DFT results

crystal; symmetry; case; functional; result; experiment
praseodymium oxyselenide (Pr2O2Se); Amm2, orthorhombic; -; GGA-PBE; mean atomic volume 21.8 A^3/atom; Pr2O2Se (P-3m1): volume 19.66 Å³/atom (diffraction)
GdFeO3-type BiRhO3; -; -; r²SCAN+rVV10; enthalpy of formation -1.14 eV atom⁻¹; -
MgSO3·5H2O; P1, triclinic; -; r²SCAN+rVV10; "ρ 1.92 g/cm3; energy above the lowest-energy combination of other phases 30 meV/atom; cohesive energy (E_coh) 3.88 eV atom⁻¹"; -
Fe2TaTe4; P-42m, tetragonal; -; r²SCAN; "current spin polarization along the optimal direction 0.0 %; max. AM spin splitting 0.00 eV; average altermagnetic (AM) splitting of opposite-spin bands 0.000 eV; altermagnetic (AM) stabilisation energy ΔE = min(E_non-AM) − min(E_AM) -1.9 meV per magnetic atom"; -
RbVBr3; P63/mmc, hexagonal; -; r²SCAN+rVV10; "ρ 4.28 g/cm3; energy above the lowest-energy combination of other phases -45 meV/atom; cohesive energy (E_coh) 3.65 eV atom⁻¹"; -
KCuWS4; I-4, tetragonal; -; r²SCAN; mean atomic volume 25.3 A^3/atom; -
V8O7F2; R-3m; -; r²SCAN+rVV10; enthalpy of formation -2.39 eV atom⁻¹; -
KTl2VO4; P-1, triclinic; -; r²SCAN+rVV10; "ρ 6.11 g/cm3; energy above the lowest-energy combination of other phases 2 meV/atom; cohesive energy (E_coh) 4.67 eV atom⁻¹"; -
CaNi2As2; P4/nmm, tetragonal; -; r²SCAN; magnetic moment per atom 0.00 μ_B/atom; -
La2CuO4; P4/nmm; -; r²SCAN; magnetic moment per atom 0.00 μ_B/atom; -
NbNi2Be3; P6/mmm, hexagonal; -; r²SCAN; "ρ 6.16 g/cm3; energy above the lowest-energy combination of other phases 196 meV/atom; cohesive energy (E_coh) 4.74 eV atom⁻¹; density of states at the Fermi energy 0.48 per eV per atom"; -
Ti2RuBeP2; Pmc21; -; r²SCAN+rVV10; enthalpy of formation -0.98 eV atom⁻¹; -
La2Mn2Ti2O11; Cm, monoclinic; -; r²SCAN; "ρ 5.60 g/cm3; energy above the lowest-energy combination of other phases 47 meV/atom; cohesive energy (E_coh) 6.25 eV atom⁻¹"; -
LiGaGeS4; I-4, tetragonal; -; HSEsol; magnetic moment per atom 0.00 μ_B/atom; -
SrCaCoN2; C2/m, monoclinic; -; r²SCAN; "maximum on-site magnetic moment 1.63 μB; spontaneous magnetization 0.00 T; min(E_non-FM) − E_FM -177 meV per magnetic atom"; -
ScIn9; C2/m, monoclinic; -; r²SCAN; mean atomic volume 25.0 A^3/atom; -
LaLuO3; P3m1; -; r²SCAN; "ρ 8.23 g/cm3; energy above the lowest-energy combination of other phases 102 meV/atom; cohesive energy (E_coh) 7.04 eV atom⁻¹"; -
YRhTe; Pnma; no spin; GGA-PBE; mean atomic volume 21.6 A^3/atom; -
CrV2O7; C2, monoclinic; -; r²SCAN+U; enthalpy of formation -2.17 eV atom⁻¹; -
Ca5B3CN5; I4mm, tetragonal; -; r²SCAN+rVV10; magnetic moment per atom 0.00 μ_B/atom; -
Ca3LaSbTe3; P4/nmm; -; r²SCAN; magnetic moment per atom 0.00 μ_B/atom; -
C7H12N2Cl2; Cmcm, orthorhombic; -; HSE06+D3; calculated band-gap energy 4.80 eV; -
ordered Be3As0.5P1.5; P42/nmc, tetragonal; -; r²SCAN+rVV10; enthalpy of formation -0.29 eV atom⁻¹; -
KCuO; I4/mmm; -; GGA-PBE; enthalpy of formation -0.98 eV atom⁻¹; -